Calculated properties

In the lab, LaOI (P4/nmm) shows an optical gap of 4.82 eV (powder, diffuse reflectance edge). r2SCAN gives LaOI [P4/nmm] a calculated electronic band gap of 3.7 eV.
PBEsol gives BiInCu<sub>3</sub>Ni<sub>3</sub> [Pm] (-0.5% biaxial strain in the (001) plane) a calculated electronic band gap of 0.0 eV.
revTPSS predicts that Ag<sub>4</sub>NaI<sub>5</sub> [C2/m] (remark: doubtful: it includes the strain energy of another functional's geometry) has a formation energy from the elements of -0.4 eV/atom.
TPSS predicts that Pd<sub>3</sub>Pt<sub>3</sub>Fe<sub>2</sub> [P4mm] (+2.4% biaxial strain in the (001) plane) has a density of states within about 0.2 eV of the Fermi energy of 0.956 states/eV per atom, a degree of spin polarisation around E<sub>F</sub> of -38.11 % and a largest local magnetic moment (spin contribution) of 3.262 μ_B.
PBEsol predicts that BiAs [F-43m] has a formation energy from the elements of 0.3 eV/atom.
PBEsol gives SnZnO<sub>3</sub> [R-3] (on the lattice of ZnGeO3) a compression modulus of 311 GPa.
Experiment gives MnPtSb (F-43m) a volume of 19.81 Å³/atom (diffraction). LDA gives MnPtSb [F-43m] a volume per atom of 19 Å3/atom.
PBEsol gives MoW<sub>2</sub>Ta<sub>2</sub>N<sub>5</sub> [C2] (at 2 GPa) a cell parameter a of 6.393 Å, a unit-cell parameter b of 4.980 Å, a lattice constant c of 6.423 Å, a mass density of 14.54 g/cm^3, a mean nearest-neighbour (NN) spacing of 2.173 Å and a shortest N nearest-neighbour distance of 2.168 Å.
PBE predicts that SnAg<sub>2</sub>Mn [Fm-3m] has a lowest optical phonon frequency at Γ (imaginary shown as negative) of 95.09 cm^-1.
RPBE predicts that ScGaO3 [P63/mmc] has a hole conductivity effective mass (directional harmonic mean) of 1.110 m0.
PBE gives Zn<sub>2</sub>Ga<sub>2</sub>Sr [Imm2] a volume per atom of 21 Å3/atom.
PBE predicts that Co<sub>3</sub>Ca<sub>4</sub>BC<sub>4</sub> [C2/m] has a formation energy from the elements of 0.0 eV/atom.
LDA gives SbInSeTe2 [R3m] (on the lattice of SbGaSeTe2) a calculated electronic band gap of 0.0 eV.
HSE06@PBE gives Li2TaNbS6 [R3] (+2% biaxial strain in the (0001) plane, other dimensions held) a calculated electronic band gap of 1.9 eV.
PBE gives Ti<sub>5</sub>ZrN<sub>4</sub>O<sub>6</sub> [Cm] (+1% biaxial strain in the (001) plane) a hole conductivity effective mass (directional harmonic mean) of 0.868 m0, a strain energy of 2.432 meV/atom and a mean in-plane stress σ<sub>∥</sub> (positive = tensile) of 3.503 GPa.
PBE gives GaAlNAs [Pmm2] (+2.25% biaxial strain in the (001) plane, other dimensions held) a density of states within about 0.2 eV of the Fermi energy of 0.148 states/eV per atom, a strain energy of 10.59 meV/atom and a mean in-plane stress σ<sub>∥</sub> (positive = tensile) of 4.471 GPa.
PBEsol gives Na<sub>2</sub>H<sub>8</sub>AsPO<sub>10</sub> [Pm] (remark: doubtful) a hole conductivity effective mass (directional harmonic mean) of 9.122 m0.
GLLB-SC gives GeSiN<sub>2</sub>O [Cc] (remark: doubtful) a hole conductivity effective mass (directional harmonic mean) of 5.170 m0.
PBEsol predicts that CuLiS [F-43m] (at 8 GPa) has a cell parameter a of 5.329 Å, a mass density of 4.501 g/cm^3, a mean nearest-neighbour (NN) spacing of 2.308 Å, a shortest Cu nearest-neighbour distance of 2.308 Å, a maximum first-shell bond length around copper of 2.308 Å and a volume change of -8.200 %.
HSE06 gives ZnCdO<sub>2</sub> [Pmc2<sub>1</sub>] a calculated minimum direct energy gap of 1.526 eV.
MACE-MPA-0 (machine-learned potential) predicts that IrNiSi4 [R-3m] (remark: without LO-TO splitting) has a highest Γ-point phonon frequency of 339 cm^-1.
r2SCAN gives Al<sub>6</sub>Ru<sub>3</sub>Ti [Amm2] (+2% biaxial strain in the (010) plane) a maximum first-shell bond length around titanium of 3.194 Å and a lattice strain Δd/d<sub>0</sub> of the (010) planes of -1.287 %.
PET-OMAD-S (machine-learned potential) gives Ag<sub>3</sub>I<sub>2</sub>Br [P-6m2] (remark: without LO-TO splitting) a highest Γ-point phonon frequency of 114 cm^-1.
AM05 predicts that BaAg2O2 [P-3m1] has a calculated electronic band gap of 0.0 eV.